- W2SiP in P4mm: rVV10 E_f -0.15 eV per atom
- tetragonal barium magnesium bismuth fluoride (BaMgBiF) in P4/nmm, +2% biaxial strain in the (001) plane, other dimensions held: HSE06 computed Eg (direct) 1.516 eV; vs observed: unstrained BaMgBiF (LaOAgS-type (1111) tetragonal, P4/nmm): band gap 0.9 eV (powder, diffuse reflectance)
- AlInGa2Sb3As in Cm: MACE-MPA-0 (machine-learned potential) E_f -0.19 eV per atom
- orthorhombic AgHS in Aem2, +0.75% biaxial strain in the (100) plane: HSE06+D3 maximum distance from Ag to its first-shell neighbors 2.370 angstrom, strain along the (100) plane normal -1.036 %
- rhombohedral Al₅AsSb₄ in R3m: HSE06 min. optical phonon freq. at Γ (imag. as negative) 41.21 1/cm
- monoclinic SiSSe in P2₁/c: HSE06+D3(BJ) computed energy gap 3.56 eV
- MgAg2GeO4 in I-4: PBEsol min. optical phonon freq. at Γ (imag. as negative) 27.41 1/cm
- tetragonal barium beryllium nitride (Ba₂BeN₂) in I4/mmm: evGW0@r2SCAN computed energy gap 1.58 eV
- BiAlO3 in R-3: HSE06 computed Eg (direct) 4.624 eV
- triclinic Ca₄AsP₁₁ in P1, -1% biaxial strain in the (100) plane: r2SCAN static dielectric constant ε0 17.3
- orthorhombic Ti₃RuPt₂Fe₃Al₃ in Imm2: PBEsol energy relative to the composition-weighted average of TiRuFeAl and TiPtFeAl in their F4̄3m forms -51.47 meV per atom, Poisson's ratio νH in the Hill approximation 0.304, longitudinal acoustic velocity (polycrystalline average) 6.039 km/s, transverse wave speed cT in a polycrystalline solid 3.204 km/s, Debye temperature from elastic wave velocities 451.6 K
- tetragonal MgGa₂GeN₄ in I4̄2m: r2SCAN (remark: without LO-TO splitting) highest optical phonon frequency at Γ 726 1/cm
- rhombohedral Zn₅S₂Se₂Te in R3m: Stillinger-Weber (force field) cell volume per atom 23.0 Å3/atom
- tetragonal Pt-Nb-V compound Pt₄NbV₃ in I4/mmm, on the lattice of Co4NbV3: PBEsol min. optical phonon freq. at Γ (imag. as negative) 127.8 1/cm
- SrBiBS4 in C2/m: PBE0 computed energy gap 3.20 eV
- tetragonal AgIn₃Sb₂Te₂ in P4̄m2, +2% biaxial strain in the (001) plane: PET-OMAD-S+D3(BJ) (machine-learned potential) (remark: without LO-TO splitting) highest optical phonon frequency at Γ 183 1/cm
- Ba4SeTe3 in Cmmm: mBEEF computed energy gap 2.36 eV
- NaCl-type ZnTe: SCAN electronic density of states near the Fermi level (within about 0.2 eV) 0.489 states/eV per atom, Fermi-surface average of vF 6.490 10⁵ m/s
- Cs3Rb5Te4 in Pm: PET-OMAD-S (machine-learned potential) (remark: without LO-TO splitting) highest optical phonon frequency at Γ 97 1/cm
- tetragonal Al₅P₂AsBi₂ in I4̄m2: LDA E_f -0.28 eV per atom
- tetragonal copper gallium silicide (Cu₂GaSi) in P4/mmm: MS2 (remark: doubtful) Fermi-surface average of vF 8.895 10⁵ m/s
- hexagonal Ir-Rh compound IrRh in P6̄m2: r2SCAN (remark: without LO-TO splitting) highest optical phonon frequency at Γ 223 1/cm
- tetragonal Al-W-V compound Al₃W₂V in P4/mmm, on the lattice of Ta3W2V: HSE06 (remark: without LO-TO splitting) highest optical phonon frequency at Γ 378 1/cm
- triclinic NBrCl in P1̄, +2.4% biaxial strain in the (100) plane, other dimensions held: HSE06+D3 computed Eg (direct) 3.211 eV